We ran r2SCAN on Cu₅Ga intermetallic (space group Cmmm) (biaxially strained by +1% in the (001) plane) and found that its lattice constant a is 3.695 Å, its b-axis length is 10.79 Å, its lattice parameter c is 3.614 Å, its volumetric mass density is 8.931 g/cc, its mean NN distance is 2.538 Å and its shortest bond length from Cu to its first coordination sphere is 2.527 Å.
We ran r2SCAN on hafnium titanium platinum antimonide (HfTi₂Pt₄Sb₄) (space group I-42m) and found that its lattice constant a is 6.268 Å, its lattice parameter c is 12.27 Å, its volumetric mass density is 10.62 g/cc and its mean NN distance is 2.663 Å.
When V₂Au intermetallic (space group C2/m) (-1.6% [001] uniaxial strain) is calculated with r2SCAN, the lattice constant a is 9.388 Å, the b-axis length is 3.199 Å, the lattice parameter c is 6.097 Å, the volumetric mass density is 11.36 g/cc, the mean NN distance is 2.552 Å and the shortest bond length from Au to its first coordination sphere is 2.720 Å.
When L11 CuNi (space group R-3m) is calculated with r2SCAN, the lattice constant a is 2.481 Å, the lattice parameter c is 12.25 Å, the volumetric mass density is 9.328 g/cc and the mean NN distance is 2.481 Å.
We ran HSE06 on Ba2CaSeO6 (space group Fm-3m) and found that its lattice constant a is 8.184 Å, its volumetric mass density is 5.935 g/cc and its mean NN distance is 2.071 Å.
When TiAg intermetallic (space group Pmma) (biaxially strained by +2.4% in the (010) plane) is calculated with r2SCAN, the lattice constant a is 4.771 Å, the b-axis length is 2.844 Å, the lattice parameter c is 5.192 Å, the volumetric mass density is 7.343 g/cc, the mean NN distance is 2.844 Å and the shortest bond length from Ag to its first coordination sphere is 2.844 Å.
When AlNb₂Mo₃ intermetallic (space group P2/m) is calculated with PBEsol, the lattice constant a is 4.383 Å, the b-axis length is 3.269 Å, the lattice parameter c is 7.003 Å, the volumetric mass density is 8.720 g/cc, the mean NN distance is 2.715 Å and the mean interatomic distance between molybdenum and its 8 nearest neighbouring atoms is 2.745 Å.
We ran r2SCAN on TiPdCuIn (space group F-43m) and found that its lattice constant a is 6.310 Å, its volumetric mass density is 8.795 g/cc and its mean NN distance is 2.732 Å.
We ran r2SCAN on Cu₄Sn intermetallic (space group I4/m) (biaxially strained by -0.8% in the (001) plane) and found that its lattice constant a is 5.898 Å, its lattice parameter c is 3.853 Å, its volumetric mass density is 9.238 g/cc, its mean NN distance is 2.543 Å, its shortest bond length from Sn to its first coordination sphere is 2.648 Å and its first-shell Sn bond distance (max.) is 2.707 Å.
When Ga₄PAs₃ (space group P-43m) is calculated with r2SCAN, the lattice constant a is 5.610 Å, the volumetric mass density is 5.028 g/cc and the mean NN distance is 2.408 Å.
When LiO (space group P-6m2) (at 8 GPa) is calculated with r2SCAN, the lattice constant a is 3.009 Å, the lattice parameter c is 3.835 Å, the volumetric mass density is 2.533 g/cc, the mean NN distance is 1.759 Å, the shortest bond length from Li to its first coordination sphere is 1.898 Å and the first-shell Li bond distance (max.) is 2.086 Å. Experiment gives LiO (P63/mmc) at ambient pressure a density of 2.26 g/cm³.
We ran r2SCAN on Rb₄SeTe (space group R-3m) and found that its lattice constant a is 5.872 Å, its lattice parameter c is 28.76 Å, its volumetric mass density is 3.182 g/cc, its mean NN distance is 3.527 Å and its mean interatomic distance between rubidium and its 4 nearest neighbouring atoms is 3.597 Å.
When magnesium zinc oxide (MgZn₄O₅) (space group R3m) is calculated with r2SCAN, the lattice constant a is 3.223 Å, the lattice parameter c is 39.36 Å, the volumetric mass density is 5.147 g/cc and the mean NN distance is 1.969 Å.
We ran r2SCAN on half-Heusler HfPdSn (under 0.5 GPa pressure) and found that its lattice constant a is 6.310 Å, its volumetric mass density is 10.67 g/cc, its mean NN distance is 2.733 Å, its shortest bond length from Pd to its first coordination sphere is 2.733 Å, its first-shell Pd bond distance (max.) is 2.733 Å and its dilatation ΔV/V is -0.361 %. Measurements on HfPdSn (F-43m) at ambient pressure find a = 6.299 Å (diffraction).
We ran r2SCAN on L21 TiFe₂Ga (remark: doubtful) and found that its lattice constant a is 5.962 Å, its volumetric mass density is 7.187 g/cc and its mean NN distance is 2.582 Å. Experiment gives it a = 5.854 Å (diffraction).
When gold aluminum sulfide (AuAlS₂) (space group R-3m) is calculated with r2SCAN, the lattice constant a is 3.537 Å, the lattice parameter c is 21.41 Å, the volumetric mass density is 6.187 g/cc, the mean NN distance is 2.325 Å, the shortest bond length from Al to its first coordination sphere is 2.405 Å and the first-shell Al bond distance (max.) is 2.405 Å.
We ran r2SCAN on Hg2Zn3S2Te3 (space group Imm2) (+1% uniaxial strain along [100]) and found that its lattice constant a is 4.269 Å, its b-axis length is 4.265 Å, its lattice parameter c is 30.03 Å, its volumetric mass density is 6.343 g/cc, its mean NN distance is 2.561 Å and its shortest bond length from Te to its first coordination sphere is 2.624 Å.
We ran r²SCAN+D3(BJ) on SbNS2F6 (space group C2/m) (at 1 GPa) and found that its lattice constant a is 9.475 Å, its b-axis length is 6.303 Å, its lattice parameter c is 5.203 Å, its volumetric mass density is 3.355 g/cc, its mean NN distance is 1.772 Å and its shortest bond length from F to its first coordination sphere is 1.891 Å. When SbNS2F6 (C2/m) is measured, a = 9.74, b = 6.644, c = 5.334 Å (single crystal, 183.2 K, single-crystal X-ray diffraction, on the paper's own axes).
When silver aluminum selenide (AgAlSe₂) (space group P3m1) (biaxially strained by -0.5% in the (0001) plane) is calculated with r2SCAN, the lattice constant a is 3.701 Å, the lattice parameter c is 7.152 Å, the volumetric mass density is 5.729 g/cc, the mean NN distance is 2.543 Å, the shortest bond length from Ag to its first coordination sphere is 2.537 Å and the first-shell Ag bond distance (max.) is 2.792 Å. As measured, unstrained AgAlSe2 (chalcopyrite, I-42d) has a density of 5.07 g/cm³ (X-ray).
When CaNi4O8 (space group R-3m) (+1.5% biaxial strain in the (0001) plane) is calculated with r2SCAN, the lattice constant a is 5.742 Å, the lattice parameter c is 16.52 Å, the volumetric mass density is 4.253 g/cc, the mean NN distance is 1.930 Å, the shortest bond length from Ca to its first coordination sphere is 2.368 Å and the first-shell Ca bond distance (max.) is 2.368 Å.
We ran r2SCAN on FeIr₂Al₃ intermetallic (space group P4/mmm) and found that its lattice constant a is 2.939 Å, its lattice parameter c is 8.848 Å, its volumetric mass density is 11.32 g/cc and its mean NN distance is 2.522 Å.
When SrBi2O6 (space group P-31m) (at 12 GPa) is calculated with r2SCAN, the lattice constant a is 5.491 Å, the lattice parameter c is 4.876 Å, the volumetric mass density is 7.845 g/cc, the mean NN distance is 2.116 Å, the shortest bond length from O to its first coordination sphere is 2.078 Å and the first-shell O bond distance (max.) is 2.078 Å. As measured, SrBi2O6 (P-31m) at ambient pressure has a = 5.541, c = 5.34 Å (diffraction).
When Sn₂Ge₂S₂TeSe (space group Pm) is calculated with r²SCAN+rVV10, the lattice constant a is 4.543 Å, the b-axis length is 3.946 Å, the lattice parameter c is 11.36 Å, the volumetric mass density is 5.325 g/cc, the mean NN distance is 2.604 Å and the conventional-cell β is 90.22 °.
We ran PBEsol on CsYS2 (space group P63/mmc) and found that its lattice constant a is 4.034 Å, its lattice parameter c is 15.82 Å, its volumetric mass density is 4.259 g/cc and its mean NN distance is 2.914 Å.